Simulation summary

With PBE+D3(BJ), we obtain for a freestanding sheet of aluminum trichloride (space group C2/m) (2 layers) (remark: doubtful) an electron band mass of 1.29 m_e.
With PBEsol, we obtain for a neutral missing N atom (next to 6 Ti) in Ti2VCN2 (space group P3m1) (24-atom cell) a mean outward relaxation of the nearest neighbours around the defect of 0.053 Å and a maximum host-atom displacement of 0.059 Å.
Calculations on the (001) surface plane of ruthenium monoaluminide (space group P213) (9.5 Å film) with LDA yield a nearest-neighbor distance averaged over all atoms of 2.462 Å, a separation of the film's two opposite outermost atomic planes of 8.020 Å and a minimum interatomic distance of 2.428 Å.
Calculations on P substituting for S (site 3 of 5) in a sheet of HfSn2S5Se (10% P) with r2SCAN (remark: doubtful) yield an electron work function of 6.52 eV.
Calculations on LaYAl4 (space group I-4m2) with PET-OMAD-S (machine-learned potential) yield a formation energy referenced to the Fd-3m phases of YAl2 and LaAl2 of 28.35 meV/atom.
Calculations on CaMgNi4O8 (space group I-4) with SevenNet-0 (machine-learned potential) yield a mean atomic volume of 11.0 Å³/atom.
With r2SCAN+D3(BJ), we obtain for the (11-20) surface of AgInSn (space group P3m1) (5.2 Å film) (remark: doubtful) a D(E) averaged from about 0.2 eV below to about 0.2 eV above EF of 0.358 states/eV per atom.
With PBEsol, we obtain for CsCl-type LiPd (space group Pm-3m) a formation energy of -0.36 eV atom⁻¹.
With HSE06@PBE, we obtain for a sheet of HfSnSe4 (space group C2/m) (1 layer) a conduction band minimum below the vacuum level of 4.89 eV.
Calculations on the (001) surface of diamond-cubic Ge (space group Fd-3m) (8.6 Å film, hydrogen-capped) with PBE yield a distance between the slab's top and bottom atomic planes, not counting H of 7.080 Å and a d_min (non-H atoms only) of 2.471 Å.
With PBEsol, we obtain for a neutral single vacancy (site 1 of 2) in dhcp aluminium (48-atom cell) (remark: doubtful) a D(E) averaged from about 0.4 eV below to about 0.4 eV above EF of 0.424 states/eV per atom.
With PBEsol, we obtain for a neutral He interstitial in zirconium oxide (space group Pnma) (24-atom cell, O-rich) an energy of formation of 0.01 eV.
With PET-OMAD-S (machine-learned potential), we obtain for the (100) surface plane of TiMoGe2Si2 (space group C2) (4.2 Å film) a surface energy per unit area of 1.50 J/m^2.
Calculations on ScZnInO4 (space group Imma) with PBE0 yield a theoretical widest band gap in the vicinity of the Fermi level of 4.567 eV and a theoretical energy gap between occupied and unoccupied states of 4.567 eV.
Calculations on Ga2SbBi (space group R3m) with PBE+D3 yield a theoretical bandgap energy of 0.00 eV.
Calculations on a neutral missing N atom (site 3 of 3) in Ti2CN (space group Amm2) (24-atom cell) with PBEsol yield a D(E) averaged from about 0.4 eV below to about 0.4 eV above EF of 0.308 states/eV per atom.
Calculations on the (110) surface plane of B2 TiRu (space group Pm-3m) (4.4 Å film) with PBE yield a surface energy per unit area of 2.35 J/m^2.
Calculations on Cd2SeTe (space group P-4m2) (under +2% of biaxial strain in the (001) plane) with HSE06 yield a theoretical widest band gap in the vicinity of the Fermi level of 1.407 eV and a theoretical energy gap between occupied and unoccupied states of 1.407 eV.
Calculations on a N dopant on an O site in lithium bismuthate (space group R-3c) (8.33% N) with LAK yield a net spin magnetisation per cell of 1 Bohr magnetons and a largest on-site spin moment of 0.772 Bohr magnetons.
With PBE+D3(BJ), we obtain for an As dopant on a Se site (site 4 of 4) in NbWS2Se2 (space group Pm) (12.5% As) a D(E) averaged from about 0.4 eV below to about 0.4 eV above EF of 0.485 states/eV per atom.
With LAK, we obtain for a neutral Bi self-interstitial in bismuth(III) telluride (space group R-3m) (under -2.25% of biaxial strain in the (0001) plane, 35-atom cell) a theoretical widest band gap in the vicinity of the Fermi level of 0.214 eV and a theoretical energy gap between occupied and unoccupied states of 0.000 eV. Experiment gives undoped Bi2Te3 (trigonal, R-3m) a band gap of 0.13 eV.
Calculations on the (110) surface of zinc-blende BP (space group F-43m) (9.6 Å film) with PBE yield a theoretical bandgap energy of 0.50 eV. Experimentally, bulk BP (F-43m) has a band gap of 2.0 eV (300 K).
Calculations on a thin film exposing the (010) face of PtNiSi2 (about 12 Å thick (on the ordered crystal's own axes), with Co for the outermost Pt) with r2SCAN yield an electron work function of 4.67 eV.
With LDA, we obtain for the (11-20) surface plane of CdZnSe2 (space group P3m1) (6.3 Å film) a theoretical direct gap Eg,dir of 1.933 eV. When bulk CdZnSe2 (alloy, F-43m) is measured, the band gap is 2.1 eV (experimental value quoted from Adachi's 2009 compilation).
With PET-OMat-S (machine-learned potential), we obtain for Pt4Ni3PdSi8 (space group Pm) a G_VRH of 66.63 GPa, a VRH-averaged elastic modulus E of 176.3 GPa, a highest Γ-point phonon frequency of the simulation cell of 423.4 cm⁻¹ and a formation energy referenced to the Pm phases of PtNiSi2 and PtPdSi2 of -1.614 meV/atom.
With r2SCAN, we obtain for the (010) surface plane of CaAg (space group Cmcm) (17.1 Å film) an electron work function of 2.72 eV.
Calculations on a neutral missing Zn atom (site 3 of 5) in CaZn5O6 (space group P3m1) (36-atom cell) with PBEsol yield a mean outward relaxation of the nearest neighbours around the defect of 0.562 Å and a maximum host-atom displacement of 1.216 Å.
Calculations on an As dopant on a Ge site (site 4 of 7) in SnGe7Si2 (space group Cm) (1 in 21) with PBE yield a D(E) averaged from about 0.4 eV below to about 0.4 eV above EF of 0.155 states/eV per atom.
Calculations on a neutral Mo vacancy (next to 3 S and 3 Te) in Mo2S3Te (space group P3m1) (24-atom cell, from the pure elements) with LDA (remark: doubtful: it includes the strain energy of another functional's geometry) yield an energy of formation of 3.85 eV.
Calculations on perovskite lanthanum rhodium oxide with SCAN yield a theoretical widest band gap in the vicinity of the Fermi level of 1.171 eV and a theoretical energy gap between occupied and unoccupied states of 1.171 eV. As measured, it has a band gap of 1.6 eV.
With HSE06@PBE, we obtain for the (001) surface plane of monoclinic hafnium dioxide (5.2 Å film) a conduction band minimum below the vacuum level of 2.23 eV. When HfO2 (phase not stated) is measured, the electron affinity is 2.7 eV.
With PBE0@PBE, we obtain for a freestanding sheet of Tl3As5O9 (space group P31m) (1 layer) (remark: doubtful) a VBM depth below vacuum of 8.55 eV.